DFT results

crystal & symmetry & case & functional & remark & result & measured \\
\hline
ZnBiF$_6$ (zinc bismuth fluoride) & #148 & uniaxial ε_[0001] = +2.4%, ε$_⊥$ = 0 & PBE & - & density of states within about 0.2 eV of the Fermi level 0.256 states/eV per atom; energy relative to the unstrained cell 1.279 meV/atom; uniaxial stress, positive in tension 1.067 GPa & - \\
18R-ZnS & R3m & -1% uniaxial strain along [0001] & PBEsol & - & hole mass (harmonic mean over directions) 0.387 m_e; energy relative to the unstrained cell 0.835 meV/atom; uniaxial stress, positive in tension -1.200 GPa & unstrained ZnS (phase not stated): hole mass = 0.59 m_e \\
WMo2Si6 & C222 & -3% uniaxial strain along [010] & LDA & - & theoretical band gap 0.00 eV & - \\
GaInSb$_2$ (gallium indium antimonide) & #156 & -1% (0001) biaxial strain & PET-OMat-S (machine-learned potential) & - & volume 32.9 Å³ per atom & - \\
Cu$_2$CoF$_5$ (copper cobalt fluoride) & #15 & - & r²SCAN & - & largest spin moment on one atom 2.760 μB & - \\
PbSnO$_3$ (lead tin oxide) & #99 & - & revPBE & doubtful: it includes the strain energy of another functional's geometry & formation energy -1.15 eV per atom & - \\
BiSb$_3$Te$_6$ & - & 2D sheet & PBE & - & electron affinity 3.93 eV & - \\
Ba2ZrSnO6 & P4/mmm & +1.5% biaxial strain in the (100) plane & PBEsol & - & lattice constant c 8.403 Å; density 6.539 g/cm³; mean distance to the nearest neighbour 2.255 Å; shortest distance from O to its first shell of neighbours 2.070 Å; longest distance from O to its first shell of neighbours 2.119 Å; strain normal to the (100) plane -0.807 % & - \\
Mg2GeSiO6 & Cc & -1.2% biaxial strain in the (010) plane & PBEsol & - & lattice constant a 9.400 Å; lattice constant b 8.999 Å; lattice constant c 5.026 Å; density 3.917 g/cm³; mean distance to the nearest neighbour 1.748 Å; shortest distance from Mg to its first shell of neighbours 1.990 Å & - \\
Zr$_2$TiN$_3$ (zirconium titanium nitride) & #11 & -1% (010) biaxial strain & PBEsol & - & density of states within about 0.4 eV of the Fermi level 0.353 states/eV per atom; energy relative to the unstrained cell 3.923 meV/atom; mean in-plane stress, positive in tension -5.565 GPa & - \\
Zn$_2$Sc$_2$O$_5$ (zinc scandium oxide) & #194 & -2.25% biaxial strain parallel to (11-20), zero out-of-plane strain & PBE & - & mean in-plane stress, positive in tension -7.732 GPa & - \\
O3-RhNaO$_2$ & - & +3% (0001) biaxial strain & GW (G0W0@PBE) & - & theoretical band gap 2.25 eV & unstrained RhNaO2 (R-3m): band gap = 1.8 eV (298 K, UV-vis diffuse reflectance) \\
InAl$_2$P$_3$ (indium aluminum phosphide) & #44 & - & PBEsol & - & static dielectric constant 11.6 & - \\
Ga$_3$AlAs$_4$ (gallium aluminum arsenide) & #38 & - & r²SCAN & without LO-TO splitting & highest zone-center phonon 368 cm⁻¹ & - \\
BaSrCuO3 & Imm2 & -2% biaxial strain in the (001) plane & SevenNet-0+D3(BJ) (machine-learned potential) & - & energy relative to the unstrained cell 6.704 meV/atom; mean in-plane stress, positive in tension -3.527 GPa & - \\
GeSn2N4 & Pm & - & HSE06 & - & theoretical band gap 1.75 eV & - \\
Co$_6$ZrGe$_3$Si$_3$ & #187 & - & PBEsol & - & formation energy -0.57 eV per atom & - \\
GeSi$_5$N$_8$ & #82 & +2% biaxial strain parallel to (110), zero out-of-plane strain & HSE06@PBE & - & theoretical band gap 4.85 eV & - \\
ZnO (zinc oxide) & #136 & uniaxial ε_[100] = -2.25%, ε$_⊥$ = 0 & PET-OMat-S (machine-learned potential) & without LO-TO splitting & highest zone-center phonon 565 cm⁻¹ & unstrained ZnO (P63mc): highest zone-centre phonon = 551.7 cm⁻¹ (single crystal, 10 K, inelastic neutron scattering) \\
SnSi$_4$ (tin silicide) & #160 & - & r2SCAN+SOC & - & volume 22.8 Å³ per atom & - \\
Ga2AlInO6 & R3 & -1% biaxial strain in the (0001) plane & HSE06@PBE & - & theoretical band gap 4.16 eV & - \\
Sn$_2$Ge$_3$Si$_3$ & #156 & at a pressure of 4 GPa & GFN1-xTB (tight binding) & - & volume 23.8 Å³ per atom & - \\
NaCl-type InP & - & - & PET-OMAD-S (machine-learned potential) & - & volume 20.4 Å³ per atom & InP (F-43m): volume = 25.41 Å³/atom (diffraction) \\
Cd$_3$Zn$_2$O$_5$ (cadmium zinc oxide) & #166 & - & MACE-MPA-0 (machine-learned potential) & - & volume 12.2 Å³ per atom & - \\
HfGeSi & #22 & - & LDA & doubtful: it includes the strain energy of another functional's geometry & formation energy -0.56 eV per atom & - \\
β-GaLiO$_2$ & - & - & PBEsol & - & lattice constant a 5.401 Å; lattice constant b 6.370 Å; lattice constant c 5.016 Å; density 4.182 g/cm³; mean distance to the nearest neighbour 1.879 Å; shortest distance from O to its first shell of neighbours 1.850 Å & a = 5.406, b = 6.38, c = 5.013 Å (beta, orthorhombic, Pna2_1 setting, X-ray powder diffraction, on the paper's own axes), density = 4.19 g/cm³ (orthorhombic, class 2mm) \\
theta-Al$_2$O$_3$ & - & +0.5% (001) biaxial strain & PBE & - & longest distance from Al to its first shell of neighbours 2.027 Å; strain normal to the (001) plane -0.238 % & - \\
GeCo & #221 & spin polarization neglected & PBE & - & energy relative to the ferromagnetic start 65.64 meV per Co atom & - \\
Mn$_6$CuZnN$_2$ (manganese copper zinc nitride) & #123 & - & LDA & - & formation energy -0.30 eV per atom & - \\
InGaTe$_2$ (indium gallium telluride) & #140 & uniaxial ε_[001] = +2.4%, ε$_⊥$ = 0 & PBEsol & - & energy relative to the unstrained cell 3.459 meV/atom; uniaxial stress, positive in tension 1.640 GPa & - \\
Fe-Co-Pt compound Fe$_3$Co$_3$Pt$_2$ & #47 & - & rSCAN & - & magnetic moment 1.88 μB per atom & - \\
Ga$_2$PAs & #160 & - & HSE03 & - & theoretical band gap 1.73 eV & Ga2PAs (alloy, F-43m): band gap = 2.0 eV (300 K) \\